First-principles data

r2SCAN predicts that As4 In5 Sb1 (I4̄m2) (+2.4% [001] uniaxial strain) has a lattice constant a of 4.354 angstrom, a lattice parameter c of 31.66 angstrom, a calculated density of 5.508 g/cm3, an avg. NN distance rNN of 2.679 angstrom, a shortest Sb nearest-neighbour distance of 2.800 angstrom and a maximum first-shell bond length around antimony of 2.800 angstrom. HSE06 predicts that Al4 As2 In1 P3 (Imm2) (-1.2% equibiaxial strain in (001)) has a lattice constant a of 3.939 angstrom, a b-axis lattice constant of 19.69 angstrom, a lattice parameter c of 5.708 angstrom, a calculated density of 3.492 g/cm3, an avg. NN distance rNN of 2.391 angstrom and a shortest Al nearest-neighbour distance of 2.354 angstrom. r2SCAN+D3(BJ) gives Hf1 Pb1 Se3 Te1 (P3m1) (+0.8% equibiaxial strain in (0001)) a lattice constant a of 3.934 angstrom, a lattice parameter c of 12.65 angstrom, a calculated density of 7.348 g/cm3, an avg. NN distance rNN of 2.783 angstrom, a shortest Se nearest-neighbour distance of 2.679 angstrom and a maximum first-shell bond length around selenium of 2.814 angstrom. r2SCAN+D3(BJ) predicts that Bi1 Sb3 Se1 Te5 (R3m) has a lattice constant a of 4.266 angstrom, a lattice parameter c of 61.52 angstrom, a calculated density of 6.635 g/cm3 and an avg. NN distance rNN of 3.021 angstrom. r2SCAN gives B2 Co1 Ni1 (Amm2) (pressure: 8 GPa) a lattice constant a of 2.947 angstrom, a b-axis lattice constant of 2.863 angstrom, a lattice parameter c of 7.163 angstrom, a calculated density of 7.651 g/cm3, an avg. NN distance rNN of 1.916 angstrom and a shortest Co nearest-neighbour distance of 2.054 angstrom. HSE06 predicts that Bi1 Rb1 Sr1 (P4/nmm) has a lattice constant a of 5.741 angstrom, a lattice parameter c of 8.782 angstrom, a calculated density of 4.383 g/cm3, an avg. NN distance rNN of 3.499 angstrom and a mean nearest-neighbor distance dNN(Rb) of 3.724 angstrom. r2SCAN predicts that Hf1 Mg1 Sb1 (P4/nmm) has a lattice constant a of 4.293 angstrom, a lattice parameter c of 7.393 angstrom, a calculated density of 7.913 g/cm3 and an avg. NN distance rNN of 2.935 angstrom. r2SCAN predicts that Ba3B2Ti3O12 (P-62m) has a lattice constant a of 8.799 angstrom, a lattice parameter c of 3.814 angstrom, a calculated density of 4.995 g/cm3, an avg. NN distance rNN of 1.807 angstrom, a shortest Ba nearest-neighbour distance of 2.709 angstrom and a maximum first-shell bond length around barium of 3.286 angstrom. Measurements on Ba3B2Ti3O12 (P-62m) find a = 8.738, c = 3.942 Å (diffraction). r2SCAN gives Ba2 Cu1 O3 (Immm) (+0.5% [001] uniaxial strain) a lattice constant a of 3.794 angstrom, a b-axis lattice constant of 4.111 angstrom, a lattice parameter c of 13.12 angstrom, a calculated density of 6.269 g/cm3, an avg. NN distance rNN of 2.198 angstrom and a shortest Cu nearest-neighbour distance of 1.919 angstrom. r2SCAN predicts that B1 Hg2 Li1 Se4 (I4̄) (+1.5% equibiaxial strain in (001)) has a lattice constant a of 5.816 angstrom, a lattice parameter c of 11.04 angstrom, a calculated density of 6.537 g/cm3, an avg. NN distance rNN of 2.290 angstrom, a shortest Li nearest-neighbour distance of 2.501 angstrom and a maximum first-shell bond length around lithium of 2.501 angstrom. rVV10 gives W2O2I7Br (P1) a lattice constant a of 7.194 angstrom, a b-axis lattice constant of 7.237 angstrom, a lattice parameter c of 7.656 angstrom, a calculated density of 6.135 g/cm3 and an avg. NN distance rNN of 2.446 angstrom. r2SCAN predicts that Al4 Ge3 P4 Si1 (Cm) (+2% equibiaxial strain in (001)) has a lattice constant a of 19.82 angstrom, a b-axis lattice constant of 3.980 angstrom, a lattice parameter c of 6.685 angstrom, a calculated density of 3.031 g/cm3, an avg. NN distance rNN of 2.395 angstrom and a shortest Al nearest-neighbour distance of 2.386 angstrom. r2SCAN gives Ge2 Hf1 Nb2 Ti1 (I4mm) a lattice constant a of 3.813 angstrom, a lattice parameter c of 14.55 angstrom, a calculated density of 8.748 g/cm3 and an avg. NN distance rNN of 2.692 angstrom. r2SCAN predicts that K1 Na1 P2 Zn2 (P3̄m1) has a lattice constant a of 4.031 angstrom, a lattice parameter c of 9.314 angstrom, a calculated density of 3.228 g/cm3 and an avg. NN distance rNN of 2.644 angstrom. r2SCAN gives CsK2Rb2F5 (C2/m) (-1% uniaxial strain along [001]) a lattice constant a of 13.18 angstrom, a b-axis lattice constant of 3.948 angstrom, a lattice parameter c of 9.581 angstrom, a calculated density of 3.636 g/cm3, an avg. NN distance rNN of 2.717 angstrom and a shortest K nearest-neighbour distance of 2.650 angstrom. r2SCAN predicts that Ca2 Rh1 (Fm3̄m) has a lattice constant a of 6.889 angstrom, a calculated density of 3.720 g/cm3 and an avg. NN distance rNN of 2.983 angstrom. HSE06 gives chalcopyrite ZnSnAs2 (I-42d) a lattice constant a of 5.885 angstrom, a lattice parameter c of 11.79 angstrom, a calculated density of 5.433 g/cm3, an avg. NN distance rNN of 2.518 angstrom and an average bond length from Zn to its 4 closest atoms of 2.485 angstrom. Experiment gives ZnSnAs2 (I-42d) a = 5.851, c = 11.704 Å (chalcopyrite, 298 K) and a density of 5.53 g/cm³ (chalcopyrite, pycnometric). r2SCAN+D3(BJ) gives Hf2 Pt1 Se8 Sn1 (P2/m) a lattice constant a of 6.465 angstrom, a b-axis lattice constant of 3.755 angstrom, a lattice parameter c of 12.25 angstrom, a calculated density of 7.273 g/cm3, an avg. NN distance rNN of 2.623 angstrom and a ∠(a, c) of the conventional cell of 90.78 deg. r2SCAN gives RbIn4I5 (I4/m) a lattice constant a of 11.18 angstrom, a lattice parameter c of 7.073 angstrom, a calculated density of 4.434 g/cm3 and an avg. NN distance rNN of 3.467 angstrom. r2SCAN gives Cd1 Pb2 S2 Se1 (Cm) (+2% equibiaxial strain in (001)) a lattice constant a of 18.08 angstrom, a b-axis lattice constant of 4.342 angstrom, a lattice parameter c of 4.341 angstrom, a calculated density of 6.755 g/cm3, an avg. NN distance rNN of 2.681 angstrom and a shortest Pb nearest-neighbour distance of 2.754 angstrom. HSE06 predicts that Cd5 S4 Se1 (R3m) has a lattice constant a of 4.196 angstrom, a lattice parameter c of 51.46 angstrom, a calculated density of 4.883 g/cm3, an avg. NN distance rNN of 2.557 angstrom, a shortest S nearest-neighbour distance of 2.544 angstrom and a maximum first-shell bond length around sulfur of 2.559 angstrom. PBEsol gives Y5AsSb4 (I4/mmm) a lattice constant a of 4.282 angstrom, a lattice parameter c of 30.21 angstrom, a calculated density of 6.035 g/cm3 and an avg. NN distance rNN of 2.975 angstrom. r2SCAN predicts that Mg2Pb2SnS5 (R3m) (at 2 GPa) has a lattice constant a of 3.924 angstrom, a lattice parameter c of 49.45 angstrom, a calculated density of 5.604 g/cm3, an avg. NN distance rNN of 2.744 angstrom, a shortest Pb nearest-neighbour distance of 2.914 angstrom and a maximum first-shell bond length around lead of 2.946 angstrom. r2SCAN gives Cu2 Ni1 Sc3 (Cmmm) (-1.5% equibiaxial strain in (001)) a lattice constant a of 4.474 angstrom, a b-axis lattice constant of 13.37 angstrom, a lattice parameter c of 3.262 angstrom, a calculated density of 5.458 g/cm3, an avg. NN distance rNN of 2.737 angstrom and a shortest Cu nearest-neighbour distance of 2.756 angstrom.